DFT results

[DFT-PBE] hcp Tl, at 1 GPa: mean atomic volume = 30.8 Å3/atom; vs experimental value: Tl (P63/mmc) at ambient pressure: volume 28.04 Å³/atom (5 K, diffraction)
[PET-MAD-S 1.6 (machine-learned potential)] delafossite AgInO2 [R-3m], +2.4% biaxial strain in the (0001) plane: mean atomic volume = 15.2 Å3/atom; vs experimental value: unstrained AgInO2 (R-3m): volume 14.63 Å³/atom (diffraction)